PET-OMAD-S (machine-learned potential) predicts that a neutral As antisite on the N site (As_N) (next to 1 Al) in Al3AsInN3 (P3m1) ((0001) biaxial strain ε = +3% (indexed on the ordered crystal's axes), 32 atoms per cell, elemental reference states) has a formation energy of 2.4 eV. r²SCAN predicts that SrCaZnN2 (Cmcm) (remark: doubtful: it includes the strain energy of another functional's geometry) has an energy of mixing from Ca2ZnN2 and Sr2ZnN2 in the I4/mmm structure of 25.45 meV/atom. PBE predicts that a slab model of the (110) surface of AsIn (thickness: approx. 11 Å) has an electron affinity of 4.0 eV. PBEsol gives the (010) surface of TaVH (Cm) (6.4 Å film) a density of states within about 0.2 eV of the Fermi level of 0.945 states/eV per atom. Stillinger-Weber (force field) predicts that Hg4S3Te3Zn2 (Pm) has a shear modulus (Hill average) of 19.80 GPa, a Young's modulus (Hill average) of 53.61 GPa and a highest zone-centre vibration of the computed cell of 408.3 cm⁻¹. MACE-MPA-0 (machine-learned potential) gives Cd2MgOS3Zn (Pm) a volume of 22 Å³/atom. PBEsol predicts that a slab model of the (0001) surface of Fe (thickness ≈ 10 Å, Ru substituted for the outermost Fe) has a mean distance to the nearest neighbour of 2.407 Å, a height between the outermost atoms of 8.004 Å and a distance from a replaced site to the nearest atom of the rest of the film of 2.496 Å. PBEsol gives As2Ga2InP (Imm2) a calculated widest gap near the Fermi level of 0.454 eV and a calculated gap between filled and empty levels of 0.454 eV. LDA predicts that a neutral Ta monovacancy (V_Ta) (site 2 of 2) in ordered Ta0.75Nb0.25Se2 (P-6m2) (36-atom supercell, referenced to the pure elements) (remark: doubtful: it includes the strain energy of another functional's geometry) has a formation energy of 4.2 eV. rev-vdW-DF2 gives GeSiO4 (Cmmm) (remark: doubtful: it includes the strain energy of another functional's geometry) a formation energy of -2.3 eV/atom. PBEsol gives a neutral Fe monovacancy (V_Fe) in Co3Fe (P4/mmm) (32-atom host supercell) a mean outward shift of the defect site's first shell of neighbours of -0.056 Å and a largest shift of a host atom of 0.172 Å. LDA predicts that Mn4Co3IrSi4 (Pm) has a formation energy of -0.4 eV/atom. PBE gives CoGe2Ni2Si4 (Imm2) a density of 5.742 g/cm³, a mean distance to the nearest neighbour of 2.354 Å, a lattice constant a of 3.898 Å, a lattice constant b of 11.69 Å, a lattice constant c of 5.508 Å and a mean distance from Si to its 4 nearest neighbours of 2.378 Å. PBEsol gives AlAs2BiGa2InSb (Pm) (remark: doubtful) a shear modulus (Hill average) of 28.10 GPa, a Young's modulus (Hill average) of 71.79 GPa, a Poisson's ratio (Hill average) of 0.277, a longitudinal speed of sound in a polycrystal of 3.995 km/s, a transverse speed of sound in a polycrystal of 2.218 km/s and an elastic Debye temperature of 243.1 K. rev-vdW-DF2 gives a neutral W monovacancy (V_W) in ordered W0.5Mo0.5SeTe (P-6m2) (24-atom host supercell) (remark: doubtful) a net spin moment of the cell of 0.455 μB and a largest spin moment on one atom of 0.086 μB. HSE06@PBE predicts that N2SiZn (11-20) (R3m) (slab thickness = 9.3 Å) has an ionization potential of 6.4 eV. PBE predicts that a neutral F interstitial in Ga2AlP3 (P3m1) (24-atom cell, from the pure elements) has a formation energy of -1.7 eV. r²SCAN gives NbO5Ta (Pmc21) (remark: doubtful) a lattice constant b of 5.578 Å. PBE predicts that a neutral Sn vacancy in Ba3ZrSn2O9 (P4/mmm) (30-atom cell) has a net spin moment of the cell of 3.999 μB and a largest spin moment on one atom of 0.506 μB. r²SCAN gives BaHg (110) (Pm-3m) (slab thickness = 17.3 Å) a work function of 2.5 eV. PBEsol gives Ni3Pd2 (001) (Immm) (slab thickness = 6.6 Å) a density of states within about 0.2 eV of the Fermi level of 1.706 states/eV per atom, a spin polarisation near the Fermi level of -75.08 % and a largest spin moment on one atom of 0.853 μB. WC predicts that BeNi (Pm-3m) has a density of states within about 0.2 eV of the Fermi level of 0.472 states/eV per atom and a mean Fermi velocity of 4.558 10⁵ m/s. GLLB-SC gives Al2GaN3 (P3m1) a calculated band gap of 4.8 eV. Measurements on Al2GaN3 (alloy, P63mc) find a band gap of 4.87 eV (film, optical transmittance and reflectance). PBE+D3(BJ) gives ordered BiSbSe1.5Te1.5 (Cm) a volume of 30 Å³/atom. r²SCAN gives GeSiV (F222) a density of states within about 0.2 eV of the Fermi level of 0.554 states/eV per atom. HSE03 predicts that PbSSeSn (11-20) (R3m) (slab thickness = 8.5 Å) has an electron affinity of 3.4 eV. RPBE gives the (100) surface of WP2 (C2/m) (3.7 Å film) (remark: doubtful: it includes the strain energy of another functional's geometry) a surface energy of 1.3 J/m2. HSE06 gives the (110) surface of SC16 GaAs (Pa-3) (7.3 Å film) (remark: doubtful: the cells may differ in a second way, such as a distortion that only some of them made, so their differences needn't come from the stated change) an ionization potential of 5.1 eV. Experimentally, GaAs (F-43m) has an ionisation energy of 5.4 eV (single crystal, (110) face, cleaved surface, photoelectric yield spectra). LDA gives Cd4ZnTe5 (Imm2) a calculated smallest direct gap of 0.490 eV. Experimentally, Cd0.8Zn0.2Te (alloy, F-43m) has an optical gap of 1.57 eV (300 K, transmission cut-on energy, optical transmission). r²SCAN+D3(BJ) gives an ultrathin sheet of ordered CdI0.75Br0.75Cl0.5 (remark: doubtful) an ionization potential of 6.8 eV. PBE predicts that substitutional N on the O site (N_O) (4-fold site) in NbO4Y (P2/c) (N doping level: 12.5%) has a net spin moment of the cell of 1 μB and a largest spin moment on one atom of 0.424 μB. rev-vdW-DF2 predicts that an ultrathin sheet of Cl2Co (P-3m1) (N = 3 layers) has a cleavage energy of 0.2 J/m2.